Simulation summary

At the DFT (LDA) level, GeRu2Si (No. 31) (-0.5% biaxial strain in the (001) plane) shows a density of states within about 0.2 eV of the Fermi level of 0.707 states/eV per atom.
At the DFT-PBE level, AlMo3Nb3Pt (No. 146) (-1% uniaxial strain along [0001]) shows a density of states within about 0.2 eV of the Fermi level of 1.198 states/eV per atom, an energy relative to the unstrained cell of 0.933 meV/atom and a uniaxial stress, positive in tension of -1.960 GPa.
According to DFT (LDA), MnFePt (P3m1) (on the lattice of MnFeNi) has a density of states within about 0.2 eV of the Fermi level of 1.071 states/eV per atom and a mean Fermi velocity of 3.744 10⁵ m/s.
At the RPBE level, TaNbAsP (P3m1) shows a density of states within about 0.2 eV of the Fermi level of 0.192 states/eV per atom.
According to DFT-PBE, a sheet of VSn3S8 (+1.5% biaxial strain in its plane) (remark: doubtful: the cells may be in different spin or electronic states, so their differences needn't come from the stated change) has a density of states within about 0.2 eV of the Fermi level of 0.316 states/eV per atom, a spin polarisation near the Fermi level of 95.79 % and a largest spin moment on one atom of 0.840 μB.
According to DFT-PBE, rock-salt lanthanum monoantimonide (No. 225) (-1% biaxial strain in the (001) plane) (remark: doubtful) has a density of states within about 0.2 eV of the Fermi level of 0.139 states/eV per atom.
At the WC level, an ultrathin sheet of cupric iodide shows a density of states within about 0.2 eV of the Fermi level of 0.849 states/eV per atom.
According to r2SCAN+D3(BJ), BeGa (No. 187) (at 8 GPa) has a density of states within about 0.2 eV of the Fermi level of 0.301 states/eV per atom.
According to DFT (LDA), GeTa (No. 216) has a density of states within about 0.2 eV of the Fermi level of 0.820 states/eV per atom and a mean Fermi velocity of 3.884 10⁵ m/s.
According to DFT (LDA), CuGaNiPd (No. 216) (at 2.5 GPa) has a density of states within about 0.2 eV of the Fermi level of 0.499 states/eV per atom and a mean Fermi velocity of 5.841 10⁵ m/s.
According to DFT-PBE, C2Si3Sn (No. 156) (+1.2% biaxial strain in the (0001) plane) has a density of states within about 0.2 eV of the Fermi level of 0.057 states/eV per atom, an energy relative to the unstrained cell of 2.757 meV/atom and a mean in-plane stress, positive in tension of 2.479 GPa.
At the AM05 level, BiPt2 (No. 129) (+1% biaxial strain in the (100) plane) shows a density of states within about 0.2 eV of the Fermi level of 0.520 states/eV per atom.
According to TPSS, Cd2STe (No. 166) has a density of states within about 0.2 eV of the Fermi level of 0.225 states/eV per atom and a mean Fermi velocity of 5.186 10⁵ m/s.
At the DFT-PBEsol level, Bi2S3Sb (No. 164) (on the lattice of Bi2SbSe3) shows a density of states within about 0.2 eV of the Fermi level of 0.584 states/eV per atom.
At the DFT (r2SCAN) level, Ca3In (No. 225) (+2% biaxial strain in the (001) plane, other dimensions held) shows a density of states within about 0.2 eV of the Fermi level of 0.671 states/eV per atom, a mean Fermi velocity of 4.317 10⁵ m/s, an energy relative to the unstrained cell of 4.108 meV/atom and a mean in-plane stress, positive in tension of 1.048 GPa.
According to DFT-PBEsol, BiLi2NbSe6 (No. 148) has a density of states within about 0.2 eV of the Fermi level of 0.639 states/eV per atom.
At the DFT-PBE level, Sr2GaMnO5F (Pmmm) (+1.5% shear strain between [100] and [001]) (remark: not the ground state; doubtful) shows a density of states within about 0.2 eV of the Fermi level of 0.096 states/eV per atom and a spin polarisation near the Fermi level of 71.83 %.
According to WC, Co5IrTa2 (No. 38) (-3.6% biaxial strain in the (010) plane) has a density of states within about 0.2 eV of the Fermi level of 0.935 states/eV per atom.
According to WC, HgPb4Pd (No. 97) (-2% uniaxial strain along [001]) has a density of states within about 0.2 eV of the Fermi level of 0.406 states/eV per atom.
According to DFT (r2SCAN), an ultrathin sheet of SeTeV has a density of states within about 0.2 eV of the Fermi level of 0.336 states/eV per atom, a spin polarisation near the Fermi level of 26.50 % and a largest spin moment on one atom of 1.308 μB.
At the DFT (LDA) level, BiTe (Fm-3m) shows a density of states within about 0.2 eV of the Fermi level of 0.758 states/eV per atom.
At the DFT-PBE level, A15 vanadium-gallium (No. 223) shows a density of states within about 0.2 eV of the Fermi level of 1.803 states/eV per atom, a spin polarisation near the Fermi level of -2.31 % and a largest spin moment on one atom of 0.149 μB.
According to DFT-PBEsol, rock-salt niobium mononitride has a density of states within about 0.2 eV of the Fermi level of 0.445 states/eV per atom, a mean Fermi velocity of 8.824 10⁵ m/s, a shear modulus (Hill average) of 140.5 GPa, a Young's modulus (Hill average) of 370.1 GPa, an elastic constant C11 of 731.4 GPa and an elastic constant C12 of 140.8 GPa. Measurements on NbN (Fm-3m) find a shear modulus of 165 GPa (Voigt average of elastic constants measured by neutron scattering), a Young's modulus of 400 GPa (sound velocity), a C11 of 608 GPa (295 K, neutron scattering) and a C12 of 134 GPa (295 K, neutron scattering).
At the DFT-PBE level, Mo7Rh3 (No. 156) (on the lattice of Ru7Rh3) shows a density of states within about 0.2 eV of the Fermi level of 1.044 states/eV per atom.